First-principles data

AM05 run on intermetallic MnCo₃ (#194) finished: magnetization M = 0.45 Bohr magnetons per atom [measured: Co0.75Mn0.25 (alloy, Fm-3m): saturation moment per atom 0.5 μB (magnetisation)]
HSE06 run on Re4Fe2CoNi3 (P4mm) finished: magnetization M = 0.80 Bohr magnetons per atom